| compound | symmetry | case | theory | remark | result | measured |
|---|---|---|---|---|---|---|
| CaCu4P2(001) surface | P4_2/mnm | 3.7 Å thick | r2SCAN | - | valence band maximum below the vacuum level 4.01 eV | - |
| MnPdO4 | P2_1/c | neutral vacancy on the oxygen sublattice (VO) (next to 2 Mn and 1 Pd), periodic cell with 36 atoms | r²SCAN+rVV10 | - | total spin magnetic moment of the cell 0.000 μB; highest spin magnetic moment among all atomic sites 2.967 μB | - |
| La2Rh4ZnGe3 | P-4m2 | neutral antisite rhodium on the germanium sublattice (RhGe) (5-fold site), periodic cell with 30 atoms | r²SCAN+SOC | - | DOS near EF (about ±0.4 eV) 0.567 states/eV per atom | - |
| Ca2Ag3In2 | C2/m | (100) surface, 5.1 Å film | r2SCAN | - | surface energy 0.70 J/m^2 | - |
| Ba2NbIrO6 | Fm-3m | yttrium atom occupying a barium lattice site (YBa), site fraction 1/6 | vdW-DF-cx | doubtful: it includes the strain energy of another functional's geometry | substitution energy E_sub 1.48 eV | - |
| Mg2Sc3MnS8 | R-3m | bismuth atom occupying a magnesium lattice site (BiMg), site fraction 1/4 | LDA | doubtful: it includes the strain energy of another functional's geometry | substitution energy E_sub 3.05 eV | - |
| Cd4Hg2S5Se | P3m1 | neutral Cd vacancy (site 4 of 4), 36-atom cell, from the pure elements | PET-OMat-S (machine-learned potential) | - | ΔEf 3.54 eV | - |
| Ba2ZrSnO6 | I4/mmm | hydrogen atom occupying an oxygen lattice site (HO), site fraction 1/18 | DD-r²SCANH | doubtful: a hybrid seldom loses a moment, so this one has probably kept a false state from its start | calculated max. energy gap near EF 4.287 eV; calculated energy separation between the highest filled and lowest empty states 0.000 eV; total spin magnetic moment of the cell 0.000 μB; highest spin magnetic moment among all atomic sites 0.000 μB | undoped BaZr0.5Sn0.5O3 (alloy, Pm-3m): band gap = 4.2 eV (UV-vis diffuse reflectance at room temperature) |